Compound & Space group & Case & experiment & Functional & Calculated lowest direct band-gap energy E$_{dir}$ [eV] \\
\hline
rocksalt NaBr & - & under biaxial strain of -1.5% in the (110) plane, other dimensions fixed & unstrained NaBr (rock-salt, Fm-3m): band gap = 7.5 eV (approximate) & HSE06 & 5.337 \\
wurtzite BN & - & +2.25% shear deformation between [11$\bar{2}$0] and [0001] & BN (hexagonal (layered), P63/mmc): smallest direct gap = 6.42 eV (film, 300 K, photocurrent excitation spectroscopy) & GW (G0W0 from PBEsol) & 10.23 \\
B1 BaSe & - & - & smallest direct gap = 3.66 eV (NaCl type, single crystal, 2 K, direct gap at X point) & HSE06@PBE & 2.940 \\
AlBN2 & P3m1 & +1.2% biaxial strain in the (10-10) plane & - & mBJ & 5.779 \\
Ga$_{2}$AlP$_{2}$N & I$\bar{4}$m2, #119 & - & - & HSE06@PBE & 1.474 \\
wurtzite ZnS & - & uniaxially strained by -3% along [0001], zero transverse strain & unstrained ZnS (2H, P63mc): band gap = 3.91 eV (2 K, gap at Gamma) & PBEsol & 2.317 \\
Ga$_{2}$PBi & I$\bar{4}$2d, #122 & - & - & HSE06 & 0.538 \\
CaF2 & Fm-3m & - & smallest direct gap = 12.1 eV (far-UV reflectance) & MS2 & 7.876 \\